Simulation summary

Formula, Space group, Case, Functional, Volume [Å³/atom], lab value
SrZnO2 (strontium zinc oxide), "R-3m, rhombohedral", under biaxial strain of +2% in the (10-10) plane, SevenNet-0 (machine-learned potential), 20.1, unstrained SrZnO2 (Pnma): volume 13.90 Å³/atom (diffraction)
IrSe2, P42/mnm, -, DFT-HSE06, 20.3, IrSe2 (Pnma): volume 19.35 Å³/atom (diffraction)
CaRuPtSi2 (calcium ruthenium platinum silicide), "I-4m2, tetragonal", -, DFT-PBEsol, 16.6, -
hexagonal Pd2Ge, P-62m, -3% biaxial strain in the (0001) plane, LAK, 15.9, -
In4S3SeTe2, "R3m, rhombohedral", -, r2SCAN+D3(BJ), 25.6, -
Ge2P2Te5, "P-3m1, trigonal", -, r2SCAN+rVV10, 26.2, -
intermetallic Pd3Al, "P4/mbm, tetragonal", -, vdW-DF3-opt2, 14.6, -
Na2PdPtP2S8, "Fmmm, orthorhombic", -, DFT-HSE06, 24.5, -
CaNiCuSi2, I-4m2, -, DFT-HSE06, 15.7, -
Ca3SnPb2Te6 (calcium tin lead telluride), "C2/m, monoclinic", -, DFT (LDA), 31.1, -
Li3Lu2ScPt3Pb3, "Imm2, orthorhombic", -, DFT-HSE06, 18.5, -
Ti2WSi2 (titanium tungsten silicide), "P4/mbm, tetragonal", -, AM05, 14.4, -
intermetallic Nb6Cr, "C2/m, monoclinic", +0.5% [100] uniaxial strain, DFT-PBEsol, 16.6, -
AlBN2, "Cm, monoclinic", -, r2SCAN+rVV10, 8.9, -
MgHgS2 (magnesium mercury sulfide), "Pmn21, orthorhombic", -, DFT-PBEsol, 21.9, -
NiSi2 (nickel silicide), "Fm-3m, cubic", +2% [110] uniaxial strain, GFN1-xTB (tight binding), 15.0, unstrained NiSi2 (Fm-3m): volume 13.17 Å³/atom (diffraction)